DFT results

| Formula | Symmetry | Functional | Heat of formation [eV atom⁻¹] | observed |
|---|---|---|---|---|
| Li2ZrCl6 | P-31c | r2SCAN+rVV10 | -2.17 | - |
| Tl3Ho2PuS6 | No. 12 | r2SCAN+rVV10 | -1.67 | - |
| Tb(SeO3)F | No. 11 | r2SCAN | -2.58 | - |
| Lu2ReC2 | No. 62 | r2SCAN | -0.59 | - |
| Ta6W5Ru | No. 71 | r2SCAN | -0.19 | - |
| Mg5In | No. 8 | r2SCAN | -0.05 | - |
| BaNiCu2 | No. 160 | r2SCAN | -0.01 | - |
| AgMn(SeO4)2 | No. 2 | r2SCAN | -0.86 | - |
| Ba2PdGa3 | No. 69 | r2SCAN | -0.58 | - |
| CaEuTi2N4 | Pmm2 | r2SCAN | -1.65 | - |
| La6Sc2Mg | No. 12 | r2SCAN | 0.03 | - |
| RbNaVTe3 | No. 63 | r2SCAN+rVV10 | -0.78 | - |
| Ni12RhGa3 | No. 123 | r2SCAN | -0.20 | - |
| KNaPb2F6 | No. 14 | r2SCAN | -2.69 | - |
| AgZn | I41/amd | r2SCAN | -0.03 | AgZn (Pm-3m): formation enthalpy -13 kJ/mol |
| LiN3O4·2H2O | No. 15 | r2SCAN+rVV10 | -0.73 | - |
| Zr2FeGe2 | No. 12 | r2SCAN | -0.68 | - |
| LaFeNiP2 | No. 119 | r2SCAN | -1.01 | - |
| NaCuThS3 | Cmcm | r2SCAN | -1.60 | - |
| TiTa6Rh | No. 38 | r2SCAN | -0.19 | - |
| VMo2B2 | No. 65 | r2SCAN | -0.55 | - |
| FePd2Pt | No. 11 | r2SCAN | -0.21 | - |
| NaBa2CeSe4 | No. 10 | r2SCAN+rVV10 | -2.12 | - |
| CaEu2Cu2O6 | No. 15 | r2SCAN | -2.27 | - |
| Ra3Np2N6 | I4/mmm | r2SCAN | -0.99 | - |
| LiPdBr6 | No. 12 | r2SCAN+rVV10 | -0.49 | - |
| Sc4FeCu3 | No. 123 | r2SCAN | -0.18 | - |
| SrVN2 | No. 14 | r2SCAN | -1.28 | - |
| Mn2WGe | Pmmm | r2SCAN | 0.06 | - |
| V4O5F7 | No. 4 | r2SCAN+U | -2.77 | - |
| Li3LuP2 | No. 164 | r2SCAN | -1.12 | - |
| Ti4In2CN | No. 164 | r2SCAN | -1.00 | - |